Simulation summary

Calculations on Sc$_{2}$InGaN$_{4}$ (space group No. 65) with SevenNet-0 (machine-learned potential) yield a volume of 12 Å³/atom.
With PET-OMat-S (machine-learned potential), we obtain for Ta2O5 (space group Pbam) a volume of 18 Å³/atom. Experimentally, Ta2O5 (Pmmm) has a volume of 12.73 Å³/atom (diffraction).
Calculations on In$_{2}$TeSe (space group No. 160) with PBE+D4 (remark: without LO-TO splitting) yield a highest zone-center phonon of 207 cm-1.
Calculations on B1 magnesium oxide with LDA yield a volume of 9 Å³/atom. Experiment gives it a volume of 9.34 Å³/atom (diffraction).
Calculations on HfZr$_{2}$TiN$_{4}$ (space group No. 25) (ε$_{biax}$ = -1.5% in the (001) plane) with GGA-PBEsol yield a volume of 11 Å³/atom.
With HSE06@PBE, we obtain for Al$_{6}$P$_{3}$As$_{2}$Sb (space group No. 5) a calculated band gap of 1.6 eV.
Calculations on NaSrHfBiO$_{6}$ (space group No. 216) with GGA-PBEsol yield a lattice constant a of 8.219 Å, a density of 7.107 g/cm³ and a mean distance to the nearest neighbour of 2.214 Å.
Calculations on Hf$_{2}$ZrSiO$_{8}$ (space group No. 119) (ε$_{biax}$ = -1.5% in the (001) plane) with HSE06 yield a calculated smallest direct gap of 5.867 eV.
With GGA-PBEsol, we obtain for InAg$_{3}$O$_{2}$ (space group No. 64) (ε$_{biax}$ = -0.5% in the (100) plane) a lattice constant a of 6.339 Å, a lattice constant b of 7.726 Å, a lattice constant c of 9.068 Å, a density of 7.035 g/cm³, a mean distance to the nearest neighbour of 2.087 Å and a shortest distance from Ag to its first shell of neighbours of 2.043 Å.
Calculations on wurtzite GaN (space group P63mc) with GGA-PBE yield a density of 5.916 g/cm³, a mean distance to the nearest neighbour of 1.967 Å, a lattice constant a of 3.218 Å, a lattice constant c of 5.242 Å and a mean distance from the Ga site to its 4 nearest neighbours of 1.969 Å. Experimentally, GaN (P63mc) has a density of 6.095 g/cm³ and a = 3.19, c = 5.177 Å (hexagonal, polycrystal, powder X-ray diffraction).
Calculations on 2H-tin disulfide (space group No. 164) (ε$_{biax}$ = +1.6% in the (0001) plane) with PET-OMAD-S+D3(BJ) (machine-learned potential) yield an energy relative to the unstrained cell of 4.605 meV/atom and a mean in-plane stress, positive in tension of 2.143 GPa.
With SevenNet-l3i5 (machine-learned potential), we obtain for Sr2HfPbO6 (space group I4/m) a volume of 15 Å³/atom.
With r²SCAN, we obtain for Ga$_{2}$PAs (space group No. 115) a calculated smallest direct gap of 1.591 eV. When GaP0.5As0.5 (alloy, F-43m) is measured, the smallest direct gap is 2.04 eV (polycrystal, 1e+17 carriers per cm³, 300 K, electroreflectance).
With GGA-PBEsol, we obtain for GaAl$_{2}$Sb$_{3}$ (space group No. 156) an elastic constant C33 of 103.4 GPa and an elastic constant C44 of 26.15 GPa.
With AM05, we obtain for BaTiO$_{3}$ (BTO) (space group No. 87) (ε$_{biax}$ = +2% in the (001) plane) a calculated band gap of 2.9 eV. In the lab, unstrained BaTiO3 (tetragonal, P4mm) shows a band gap of 3.2 eV (approximate).
Calculations on InScNP (space group No. 156) with PBE0 yield a calculated band gap of 2.2 eV.
With PET-OMat-S (machine-learned potential), we obtain for NiPt (space group No. 166) ([0001], [11$\bar{2}$0] shear strain component = +4.5%) an energy relative to the unstrained cell of 7.096 meV/atom and a shear stress of 3.757 GPa.
Calculations on InGaAlAs$_{3}$ (space group No. 156) with GGA-PBE yield a volume of 26 Å³/atom.
Calculations on PbSi$_{3}$Ge$_{4}$ (space group No. 38) with GGA-PBE yield a formation energy of 0.2 eV/atom.
With EAM (force field), we obtain for B11 TiAg (space group P4/nmm) (+1.6% biaxial strain in the (110) plane) an energy relative to the unstrained cell of 1.734 meV/atom and a mean in-plane stress, positive in tension of 0.872 GPa.
With GGA-PBE, we obtain for Ge$_{5}$C$_{3}$ (space group No. 215) a calculated band gap of 0.0 eV.
Calculations on MgCd$_{3}$Te$_{4}$ (space group No. 156) with LAK yield a calculated band gap of 1.6 eV.
Calculations on VW$_{2}$N$_{3}$ (space group No. 155) (R32 site ordering, fraction of unlike pairs = 58%) with PET-OMAD-S (machine-learned potential) yield a bulk modulus of 350 GPa.
Calculations on Ge$_{2}$Si$_{3}$ (space group No. 12) with PET-OMat-S (machine-learned potential) (remark: without LO-TO splitting) yield a highest zone-center phonon of 489 cm-1.
Calculations on TaC (space group P63/mmc) with GGA-PBEsol yield a density of states within about 0.2 eV of the Fermi level of 0.413 states/eV per atom and a mean Fermi velocity of 6.403 10⁵ m/s.
Calculations on PbTiO$_{3}$ (PTO) (space group No. 38) with LDA (remark: doubtful: it includes the strain energy of another functional's geometry) yield a formation energy of -2.6 eV/atom. In experiments on PbTiO3 (macedonite, P4mm), the formation enthalpy is -1198.7 kJ/mol (298.15 K).
With GGA-PBEsol, we obtain for Re$_{3}$Fe$_{3}$Pt$_{2}$ (space group No. 38) (-4.5% [001] uniaxial strain) a longest distance from Pt to its first shell of neighbours of 2.753 Å and a mean transverse strain of 1.415 %.
Calculations on B$_{4}$N$_{2}$PAs (space group No. 44) with PBE+D3(BJ) yield a formation energy of 0.4 eV/atom.
Calculations on Ag$_{3}$Cl$_{2}$Br (space group No. 187) with MS2 yield a volume of 22 Å³/atom.
Calculations on Pd$_{5}$Ge$_{2}$Si$_{3}$ (space group No. 12) (at 6 GPa) with PET-OMAD-S (machine-learned potential) yield a volume of 15 Å³/atom.
With vdW-DF, we obtain for Ga3AlN4 (space group P-43m) a calculated smallest direct gap of 2.132 eV. When Ga3AlN4 (alloy, P63mc) is measured, the band gap is 3.95 eV (film, 106 nm, 300 K, spectroscopic ellipsometry).
Calculations on Ga$_{2}$Al$_{3}$P$_{3}$As$_{2}$ (space group No. 8) with GFN1-xTB (tight binding) (remark: without LO-TO splitting) yield a highest zone-center phonon of 394 cm-1.